Computed values

Crystal  Symmetry  System  measured  Method  Result
Sb2SSe2  -  free-standing 2D crystal, parallel bilayer, Se-on-S stacking  -  MGGAC  E_vac − E_VBM 5.46 eV
CaYPd4Si2P2  P4mm  periodic 1/1 multilayer  -  SevenNet-l3i5 (machine-learned potential)  Voigt–Reuss–Hill shear modulus 37.40 GPa; isotropic Young's modulus in the Voigt–Reuss–Hill (VRH) scheme 102.0 GPa; Hill-averaged Poisson ratio 0.364; longitudinal sound speed in the polycrystalline material 5.173 km/s; aggregate shear-wave velocity VS 2.395 km/s; Debye temperature from elastic wave velocities 311.6 K
yttrium disulfide (YS2)  Immm  -  -  MACE-MPA-0 (machine-learned potential)  V/N 22.5 Å³/atom
Y6Ga2CN  P4/mmm  1 + 1 superlattice  -  PBEsol  ΔHf -0.81 eV per atom
Ba2PtCuBi2  P-6m2  -  -  PBEsol  N(E) within ~0.4 eV of EF 0.508 states/eV per atom
Ag3Sn  I4/mmm  -  Ag3Sn (Pmmn): volume = 18.49 Å³/atom (diffraction)  PET-OMat-S (machine-learned potential)  V/N 19.4 Å³/atom
ordered LiTa0.5Nb0.5O2  P-6m2  periodic 1/1 multilayer  -  PBE0-1/3  computed Eg 3.52 eV
ordered Mo0.5W0.5Pt2Co  C2/m  periodic 2/2 multilayer  -  SevenNet-l3i5 (machine-learned potential)  V/N 14.4 Å³/atom